Calculations on GeSb2Se2Te2 [R3m, no. 160] (+2% uniaxial strain along [11-20]) with vdW-DF-cx (remark: doubtful: the gap is so narrow that the bands may be crossed or inverted) yield a calculated E_g (direct) of 0.151 eV.

With PBE0@PBE, we obtain for AsSbSTe2 [R3m, no. 160] a calculated E_g (direct) of 0.982 eV.

With HSE06, we obtain for Sc4HfGeSi2O14 [Cm, no. 8] (on the lattice of In4HfGeSi2O14) a calculated E_g (direct) of 6.157 eV.

Calculations on YAl3N4 [R-3m, no. 166] with PBE yield a calculated E_g (direct) of 1.325 eV.

With PBEsol, we obtain for W4S5Se3 [Cm] a calculated E_g (direct) of 1.132 eV.

With HSE06@PBE, we obtain for Ba2ZrSnO6 [Fm-3m, no. 225] (+1.2% shear strain between [001] and [110]) a calculated E_g (direct) of 6.072 eV. In experiments on unstrained BaZr0.5Sn0.5O3 (alloy, Pm-3m), the band gap is 4.2 eV (UV-vis diffuse reflectance at room temperature).

Calculations on Cs2SiF6 (cesium fluorosilicate) [Fm-3m, no. 225] with MS2 yield a calculated E_g (direct) of 7.745 eV.

Calculations on CdZnGa4O8 [F-43m, no. 216] with PBE yield a calculated E_g (direct) of 2.098 eV.